HSE06 gives Ge$_{2}$Bi$_{2}$Te$_{5}$ in P1 (P1 order with 44% unlike pairs) a formation energy from the elements of -0.12 eV atom⁻¹. When Ge2Bi2Te5 (P-3m1) is measured, the formation enthalpy is -210 kJ/mol, or -0.2418 eV/atom (powder, 298 K, EMF of concentration cells).
PBEsol predicts that Li$_{2}$CdIn in F$\bar{4}$3m has a formation energy from the elements of -0.33 eV atom⁻¹.
TM gives TiTaCo$_{4}$Ag$_{2}$ in P$\bar{4}$m2 (remark: doubtful: it includes the strain energy of another functional's geometry) a formation energy from the elements of 0.11 eV atom⁻¹.
rev-vdW-DF2 gives CuPbS$_{3}$ in P2$_{1}$/m (remark: doubtful: the cell's symmetry or starting geometry may have kept it from a lower structure) a formation energy from the elements of -0.17 eV atom⁻¹.
PBEsol predicts that MgInAlTe$_{4}$ in I$\bar{4}$ has a formation energy from the elements of -0.48 eV atom⁻¹.
vdW-DF2 gives Zr$_{2}$Ru$_{3}$CoSi$_{2}$Ge in Amm2 (remark: doubtful: it includes the strain energy of another functional's geometry) a formation energy from the elements of -0.35 eV atom⁻¹.
r2SCAN predicts that SrCuTe2 in Cmcm has a formation energy from the elements of -0.92 eV atom⁻¹.
HSE06 gives Li$_{2}$BaCrO$_{4}$ in I$\bar{4}$2m a formation energy from the elements of -2.25 eV atom⁻¹.
RPA@r2SCAN predicts that ZnInPTe in R3m has a formation energy from the elements of -0.45 eV atom⁻¹.
r2SCAN gives In3AlGa2N3Sb3 in P31m a formation energy from the elements of -0.02 eV atom⁻¹.
PBEsol predicts that AgCu$_{2}$AlTe$_{4}$ in I$\bar{4}$2m has a formation energy from the elements of -0.12 eV atom⁻¹.
r2SCAN predicts that CrTeBr in C2/m (remark: doubtful: it includes the strain energy of another functional's geometry) has a formation energy from the elements of -0.81 eV atom⁻¹.
r2SCAN+rVV10 predicts that Ta3Ni4 in I4/mmm has a formation energy from the elements of -0.27 eV atom⁻¹.
HSE06 gives Co$_{2}$ZnGa in I4/mmm (remark: doubtful: it includes the strain energy of another functional's geometry) a formation energy from the elements of -0.13 eV atom⁻¹.
r2SCAN gives NiSn$_{2}$ in Fmmm (remark: doubtful: it includes the strain energy of another functional's geometry) a formation energy from the elements of -0.03 eV atom⁻¹.
MACE-MPA-0 (machine-learned potential) predicts that GdNiIn$_{4}$Ge$_{2}$ in R$\bar{3}$m has a formation energy from the elements of -0.26 eV atom⁻¹.
HSE06 predicts that Al$_{2}$Ga$_{2}$P$_{3}$As in P3m1 (remark: doubtful: it includes the strain energy of another functional's geometry) has a formation energy from the elements of -0.58 eV atom⁻¹.
r2SCAN+rVV10 predicts that SnS in Pmn2$_{1}$ (remark: doubtful: it relaxed to a cell whose proportions differ from the given one's by over 8%) has a formation energy from the elements of -0.52 eV atom⁻¹. Experiment gives SnS (Pnma) a formation enthalpy of -100 kJ/mol (298 K).
HSE06 gives AgBa₂CuF₂Te₂ in No. 115 a formation energy from the elements of -2.14 eV atom⁻¹.
rSCAN predicts that ScTe$_{4}$ in P4/mcc (remark: doubtful: it includes the strain energy of another functional's geometry) has a formation energy from the elements of -0.65 eV atom⁻¹.
r2SCAN predicts that LaNiRuGe$_{2}$ in I$\bar{4}$m2 has a formation energy from the elements of -0.68 eV atom⁻¹.
r2SCAN gives Cs$_{6}$TaNbS$_{8}$ in P$\bar{4}$3m a formation energy from the elements of -1.47 eV atom⁻¹.
PBEsol predicts that Cu$_{2}$SnO$_{2}$Te in Imm2 (remark: doubtful: it relaxed to a cell whose proportions differ from the given one's by over 8%) has a formation energy from the elements of -0.37 eV atom⁻¹.
PET-OMat-S (machine-learned potential) predicts that Cr$_{6}$FePd$_{5}$ in Immm has a formation energy from the elements of 0.16 eV atom⁻¹.
PBEsol gives CaCu2GeSe4 in I-4 a formation energy from the elements of -0.56 eV atom⁻¹.
PBEsol predicts that CaAu$_{5}$ in P6/mmm has a formation energy from the elements of -0.40 eV atom⁻¹.
SevenNet-l3i5 (machine-learned potential) predicts that AgPt in P4/mmm has a formation energy from the elements of 0.03 eV atom⁻¹.
PBEsol predicts that Hf$_{3}$RhCo$_{4}$Ir$_{4}$ in P2/m has a formation energy from the elements of -0.52 eV atom⁻¹.
PBEsol predicts that Co2B in I4/mcm (spins ferromagnetic) has a formation energy from the elements of -0.31 eV atom⁻¹.
PBEsol predicts that HfAuSiAs in P4/nmm has a formation energy from the elements of -0.46 eV atom⁻¹.
LDA gives Te2O2SeS in Pm (remark: doubtful: it includes the strain energy of another functional's geometry) a formation energy from the elements of -0.62 eV atom⁻¹.
MACE-MPA-0 (machine-learned potential) gives CoNi$_{2}$ in P$\bar{3}$m1 a formation energy from the elements of 0.00 eV atom⁻¹.